compound, space group, functional, result, measured
Na₃Ca₃AlP₄, "P6₃mc, #186", r2SCAN, ion-clamped dielectric constant 6.35; ionic dielectric constant 7.34; optical refractive index 2.52; double refraction 0.093; reflectance R (hν < Eg) 0.186; electronic polarizability αe 39.0 Å³ per formula unit, -
SrTe2F10, C2/c, r2SCAN and r2SCAN+rVV10, ion-clamped dielectric constant 2.58; ionic dielectric constant 6.93; optical refractive index 1.61; double refraction 0.079; reflectance R (hν < Eg) 0.054; electronic polarizability αe 14.8 Å³ per formula unit, -
Zn₂MnTa₂O₈, "C2/c, #15", HSE06, ion-clamped dielectric constant 4.19; optical refractive index 2.05; double refraction 0.063; reflectance R (hν < Eg) 0.118; electronic polarizability αe 18.4 Å³ per formula unit, -
Ba₂YInSe₅, "Cmc2₁, #36", r2SCAN and r2SCAN+rVV10, ion-clamped dielectric constant 6.10; ionic dielectric constant 6.90; optical refractive index 2.47; double refraction 0.091; reflectance R (hν < Eg) 0.179; electronic polarizability αe 40.2 Å³ per formula unit, -
ZnNiGaO₄, "C2/c, #15", r2SCAN+U and HSE06, ion-clamped dielectric constant 4.79; ionic dielectric constant 5.33; optical refractive index 2.19; double refraction 0.209; reflectance R (hν < Eg) 0.139; electronic polarizability αe 9.42 Å³ per formula unit, -
BaSnV₂O₈, "P3̄, #147", HSE06, ion-clamped dielectric constant 3.38; optical refractive index 1.84; double refraction 0.028; reflectance R (hν < Eg) 0.087; electronic polarizability αe 19.7 Å³ per formula unit, -
Lu₃Y₁₃O₂₄, "C2, #5", HSE06, ion-clamped dielectric constant 3.56; optical refractive index 1.89; double refraction 0.002; reflectance R (hν < Eg) 0.094; electronic polarizability αe 64.8 Å³ per formula unit, -
Sr₂Bi₂O₅, "Ima2, #46", HSE06, ion-clamped dielectric constant 4.58; optical refractive index 2.14; double refraction 0.057; reflectance R (hν < Eg) 0.132; electronic polarizability αe 20.9 Å³ per formula unit, -
lacunar spinel GeV₄S₈, -, r2SCAN+U and PBEsol+U, ion-clamped dielectric constant 12.3; ionic dielectric constant 2.01; optical refractive index 3.51; double refraction 0.137; reflectance R (hν < Eg) 0.310; electronic polarizability αe 45.6 Å³ per formula unit, "electronic permittivity 12.6 (cubic lacunar spinel, single crystal, 100 K, infrared reflectivity)"
ZnSeO4, Cmcm, r2SCAN, ion-clamped dielectric constant 3.35; ionic dielectric constant 6.80; optical refractive index 1.83; double refraction 0.060; reflectance R (hν < Eg) 0.086; electronic polarizability αe 7.63 Å³ per formula unit, -
MoP₂O₈, "P2₁2₁2, #18", r2SCAN and r2SCAN+rVV10, ion-clamped dielectric constant 2.97; ionic dielectric constant 3.39; optical refractive index 1.72; double refraction 0.085; reflectance R (hν < Eg) 0.071; electronic polarizability αe 12.9 Å³ per formula unit, -
SrCa₂WO₆, "R3, #146", r2SCAN, ion-clamped dielectric constant 3.78; ionic dielectric constant 10.6; optical refractive index 1.94; double refraction 0.030; reflectance R (hν < Eg) 0.103; electronic polarizability αe 16.3 Å³ per formula unit, -
InP₄N₇, "Pmn2₁, #31", r2SCAN, ion-clamped dielectric constant 4.90; ionic dielectric constant 11.4; optical refractive index 2.21; double refraction 0.053; reflectance R (hν < Eg) 0.143; electronic polarizability αe 19.2 Å³ per formula unit, -
Mn₄OF₆, "P4₂/nmc, #137", HSE06, ion-clamped dielectric constant 2.65; optical refractive index 1.63; double refraction 0.013; reflectance R (hν < Eg) 0.057; electronic polarizability αe 11.2 Å³ per formula unit, -
Y₅Co₂O₁₂, "P1, #1", HSE06, ion-clamped dielectric constant 5.44; optical refractive index 2.33; double refraction 0.515; reflectance R (hν < Eg) 0.160; electronic polarizability αe 33.7 Å³ per formula unit, -
chondrodite Mg₅Si₂O₈F₂, -, r2SCAN, ion-clamped dielectric constant 2.56; ionic dielectric constant 4.00; optical refractive index 1.60; double refraction 0.030; reflectance R (hν < Eg) 0.053; electronic polarizability αe 14.5 Å³ per formula unit, "refractive index 1.604 (chondrodite, at 589 nm, least principal value), size of the birefringence 0.03 (chondrodite)"
RbGaCr₂O₈, "C2/m, #12", HSE06, ion-clamped dielectric constant 3.10; optical refractive index 1.76; double refraction 0.123; reflectance R (hν < Eg) 0.076; electronic polarizability αe 18.4 Å³ per formula unit, -
La₄N₂Se₃, "C2/m, #12", HSE06, ion-clamped dielectric constant 6.49; optical refractive index 2.55; double refraction 0.087; reflectance R (hν < Eg) 0.190; electronic polarizability αe 35.3 Å³ per formula unit, -
MgAl₂Te₃Se, "P1, #1", HSE06, ion-clamped dielectric constant 5.99; optical refractive index 2.45; double refraction 0.048; reflectance R (hν < Eg) 0.176; electronic polarizability αe 31.8 Å³ per formula unit, -
Ca₃P₂, "C2/m, #12", HSE06, ion-clamped dielectric constant 6.12; optical refractive index 2.47; double refraction 0.072; reflectance R (hν < Eg) 0.180; electronic polarizability αe 20.3 Å³ per formula unit, -
Y6ZnSi2S14, P3, r2SCAN, ion-clamped dielectric constant 6.60; ionic dielectric constant 11.0; optical refractive index 2.57; double refraction 0.008; reflectance R (hν < Eg) 0.193; electronic polarizability αe 74.1 Å³ per formula unit, -
YScCF2, P3m1, HSE06, ion-clamped dielectric constant 5.82; optical refractive index 2.41; double refraction 0.640; reflectance R (hν < Eg) 0.171; electronic polarizability αe 9.79 Å³ per formula unit, -
CoVS₃, "P2₁/m, #11", HSE06, ion-clamped dielectric constant 13.3; optical refractive index 3.65; double refraction 0.547; reflectance R (hν < Eg) 0.325; electronic polarizability αe 14.8 Å³ per formula unit, -
Ba2PtF6, Cmce, HSE06, ion-clamped dielectric constant 2.40; optical refractive index 1.55; double refraction 0.008; reflectance R (hν < Eg) 0.046; electronic polarizability αe 12.6 Å³ per formula unit, -